DFT results

r2SCAN+rVV10 gives the (111) surface of CsSH (P21/m) an E$_{surf}$ of 0.2 J/m^2.

r2SCAN+rVV10 predicts that CdBe$_2$Te$_3$ (Fdd2) has an average electron effective mass of 0.43 mₑ.

DFT (r2SCAN) gives the (112) surface of Cu3Au2 (I4/mmm) an E$_{vac}$ − E$_F$ of 4.7 eV.

RPBE predicts that the (11$\bar{2}$6) surface of In$_6$Sn$_7$ (R$\bar{3}$m) (remark: relaxed again to a c axis 8% longer than its try's) has a CO adsorption energy (RPBE) of 0.00 eV, a COOH adsorption energy (RPBE) of 0.04 eV and an E$_{ads}$(CO) − E$_{ads}$(COOH) (RPBE) of -0.04 eV.

DFT (r2SCAN) gives K$_5$La$_4$Si$_4$O$_{16}$F (I$\bar{4}$) a volume of 14 Å^3/atom.

DFT (r2SCAN) gives the (001) surface of Cu3Au4 (I4/mmm) an E$_{surf}$ of 0.9 J/m^2.

DD-r2SCANH with spin-orbit coupling gives Ba$_4$ZrN$_4$ (P$\bar{1}$) a computed E$_{gap}$ of 2.2 eV.

r2SCAN+rVV10 predicts that the (001) surface of Rb$_4$SnO$_3$ (Pbca) has an E$_{surf}$ of 0.3 J/m^2.

r2SCAN+rVV10 gives the (001) surface of C$_4$P$_2$F$_{12}$ (P$\bar{1}$) an E$_{surf}$ of 0.1 J/m^2.

DFT (r2SCAN) gives Cu$_6$SnO$_8$ (Fm$\bar{3}$m) a maximum local magnetic moment of 0.56 μB, a magnetic polarization J of 0.00 T and an energy of the lowest non-ferromagnetic order relative to the ferromagnetic state of -73 meV per magnetic atom.

DFT-PBEsol predicts that KSn3Te4 (Cmmm) has a computed E$_{gap}$ of 0.0 eV.

Experiment gives Na2CdSn (P63/mmc) a volume of 27.25 Å³/atom (diffraction). optB86b-vdW predicts that Na$_2$CdSn (P6$_3$/mmc) has a volume of 27 Å^3/atom.

r2SCAN+rVV10 gives NaLuO$_2$ (R$\bar{3}$m) a shear modulus of 69 GPa and a modulus of elasticity in tension of 169 GPa.

the study of adsorption in HSE06 (starting from r2SCAN's structures) gives the (001) surface of La$_3$Pt$_2$Si$_3$ (Cmcm) a CO adsorption energy (HSE06) of -2.255 eV.

r2SCAN+U gives Rb$_{16}$NiFe$_{15}$F$_{48}$ (Fmmm) a volume of 15 Å^3/atom.

r2SCAN+rVV10 predicts that Pb3SnTe4 (Pm-3m) has an elongation of the equilibrium crystal shape of 1, an equilibrium crystal shape (ECS) flatness of 1, an area fraction of the dominant facet family in the Wulff shape of 53 %, a Wulff-averaged surface energy of 0.38 J/m^2, a formation energy ΔE$_f$ for a 5 nm crystallite of -0.330 eV atom⁻¹ and an equilibrium morphology sphericity of 0.932.

DFT (r2SCAN) gives TaNiB (P$\bar{6}$2m) a net magnetization of 0.0 μB per atom.

r2SCAN+rVV10 predicts that Rb$_3$InAs$_2$ (Ibam) has an incompressibility of 17 GPa.

DFT (r2SCAN) gives the (11$\bar{2}$0) surface of SrPd$_2$Zn$_3$ (P6/mmm) an E$_{surf}$ of 1.0 J/m^2.

G0W0@r2SCAN (with r2SCAN's spin-orbit coupling added) gives PbTiO$_4$ (P4/n) a computed E$_g$^dir (G0W0+SOC) of 3.14 eV and a smallest vertical gap minus band gap by single-shot GW including spin-orbit effects of 0.00 eV.

DFT (r2SCAN) predicts that the (201) surface of Pd$_5$InP (P4/mmm) has an E$_{surf}$ of 1.5 J/m^2.

DFT (r2SCAN) predicts that a neutral Pd vacancy in SrPdSi (P213) (Pd-rich) has a ΔE$_f$ of 2.7 eV.

learned potential, on a structure that it relaxed and DFT didn't predicts that the (10$\bar{1}$2) surface of Y$_2$ZrN$_3$ (P$\bar{3}$m1) has a CO adsorption energy E$_{ads}$ by machine-learned force field (MLFF-optimised geometry, not re-optimised with DFT) of -1.10 eV.

In experiments on MnTe (P63/mmc), the formation enthalpy is -26.6 kcal/mol, or -0.577 eV/atom (298 K, calorimetry). DFT (r2SCAN) gives NaCl-type MnTe a formation energy from the elements of -0.5 eV atom⁻¹.